Compound & Space group & System & Method & Remark & Result & measured \\
\hline
HfSSe & P3m1 & neutral S vacancy, under +1.5% of biaxial strain in the (0001) plane, 27-atom cell & r2SCAN & - & calculated widest gap near the Fermi level 1.284 eV; calculated gap between filled and empty levels 0.000 eV & - \\
yttrium orthoaluminate (YAlO3) & R32, no. 155 & point defect Ge_Al, 1 in 8 & HSE06 & - & calculated widest gap near the Fermi level 2.394 eV; calculated gap between filled and empty levels 1.425 eV; net spin moment of the cell 1 μB; largest spin moment on one atom 0.194 μB & - \\
NaLiTaNbO6 & R3, no. 146 & neutral point defect Va_Ta, 40-atom cell & PBEsol & - & calculated widest gap near the Fermi level 2.841 eV; calculated gap between filled and empty levels 0.000 eV & - \\
Ga4Al2As5Sb & Pm & Bi substituting for Sb, 1 in 4 & HSE06 & - & calculated widest gap near the Fermi level 0.907 eV; calculated gap between filled and empty levels 0.907 eV & - \\
1T-hafnium disulphide & P-3m1, no. 164 & point defect Bi_Hf, 1 in 9 & WC & - & calculated widest gap near the Fermi level 1.078 eV; calculated gap between filled and empty levels 0.000 eV & undoped HfS2 (CdI2-type layered hexagonal, P-3m1): band gap = 2.01 eV (single crystal, 300 K, optical absorption) \\
TiO2 & C2221 & H substituting for O (site 3 of 3), 1 in 24 & WC & doubtful: the moment doesn't fit the electron count, so bands are partly filled on this k-mesh & calculated widest gap near the Fermi level 3.064 eV; calculated gap between filled and empty levels 0.000 eV & undoped TiO2 (anatase, I41/amd): band gap = 3.2 eV \\
Mg2GeSiO6 & R3, no. 146 & point defect Sb_Ge, 1 in 4 & PBE & - & calculated widest gap near the Fermi level 2.607 eV; calculated gap between filled and empty levels 0.116 eV & - \\
Ge2Si3 & C2/m, no. 12 & point defect P_Ge (next to 3 Ge and 1 Si), 1 in 12 & PBEsol & - & calculated widest gap near the Fermi level 0.318 eV; calculated gap between filled and empty levels 0.000 eV & - \\
Y2TaNbO8 & C2, no. 5 & neutral point defect Va_O (site 3 of 4), 24-atom cell & PBE & - & calculated widest gap near the Fermi level 2.589 eV; calculated gap between filled and empty levels 0.893 eV & - \\
manganese dichloride (MnCl2) & C2/m, no. 12 & - & rVV10 & - & calculated widest gap near the Fermi level 1.765 eV; calculated gap between filled and empty levels 1.765 eV & - \\
In5GaP4As2 & P1, no. 1 & - & B3LYP & - & calculated widest gap near the Fermi level 1.461 eV; calculated gap between filled and empty levels 1.461 eV & - \\
Mo2Se3Te & P3m1, no. 156 & - & HSE06 & - & calculated widest gap near the Fermi level 1.034 eV; calculated gap between filled and empty levels 1.034 eV & Mo2Se3Te (alloy, P63/mmc): optical gap = 1.42 eV (1 layer, photoluminescence peak) \\
gallium(III) arsenide (GaAs) & P3m1, no. 156 & point defect Fe_Ga, 1 in 18 & HSE06 & doubtful: the k-mesh, or the interpolation on it, may be too coarse & calculated widest gap near the Fermi level 0.464 eV; calculated gap between filled and empty levels 0.464 eV; net spin moment of the cell 1 μB; largest spin moment on one atom 2.297 μB & undoped GaAs (zincblende, F-43m): band gap = 1.4 eV \\
chalcopyrite copper gallium selenide & - & neutral point defect Va_Se, 32-atom cell & PBE & - & calculated widest gap near the Fermi level 0.429 eV; calculated gap between filled and empty levels 0.429 eV & undoped CuGaSe2 (chalcopyrite, I-42d): band gap = 1.7 eV \\
SnGeO4 & Cmmm, no. 65 & point defect P_O (next to 1 Ge and 2 Sn), 1 in 16 & HSE06@PBE & - & calculated widest gap near the Fermi level 0.751 eV; calculated gap between filled and empty levels 0.751 eV; net spin moment of the cell 0.994 μB; largest spin moment on one atom 0.266 μB & - \\
dipotassium sulfide (K2S) & Fm-3m, no. 225 & - & HSE06@PBE & - & calculated widest gap near the Fermi level 3.285 eV; calculated gap between filled and empty levels 3.285 eV & - \\
Ba4Ti2PtO10 & Cmce, no. 64 & - & HSE06 & - & calculated widest gap near the Fermi level 3.619 eV; calculated gap between filled and empty levels 3.619 eV & - \\
MnSbS3 & R-3, no. 148 & - & r2SCAN+rVV10 & - & calculated widest gap near the Fermi level 0.344 eV; calculated gap between filled and empty levels 0.344 eV & - \\
zinc-blende SiGe & F-43m & - & TPSS & - & calculated widest gap near the Fermi level 0.573 eV; calculated gap between filled and empty levels 0.573 eV & Si0.5Ge0.5 (alloy, amorphous): optical gap = 1.45 eV (film, hydrogenated a-Si,Ge:H, about 50 at.% Ge, glow discharge, Tauc plot) \\
CuPt-ordered Ga2PAs & R3m & neutral P-on-As antisite, 28-atom cell & PBE0@PBE & - & calculated widest gap near the Fermi level 2.197 eV; calculated gap between filled and empty levels 2.197 eV & undoped GaP0.5As0.5 (alloy, F-43m): band gap = 2.05 eV \\
WSSe & - & neutral point defect Va_W in a sheet, 36-atom cell & HSE06 & - & calculated widest gap near the Fermi level 0.743 eV; calculated gap between filled and empty levels 0.621 eV & - \\
MgZn5O6 & R3, no. 146 & point defect Cu_Zn (site 3 of 3), 1 in 10 & HSE06 & doubtful & calculated widest gap near the Fermi level 2.480 eV & - \\
barium carbonate (BaCO3) & C2/m, no. 12 & - & PBE0@PBE & - & calculated widest gap near the Fermi level 6.917 eV; calculated gap between filled and empty levels 6.917 eV & - \\
manganese thiochromite (MnCr2S4) & Fd-3m, no. 227 & neutral point defect Cr_Mn, 28-atom cell & SCAN & - & calculated widest gap near the Fermi level 0.210 eV; calculated gap between filled and empty levels 0.000 eV & - \\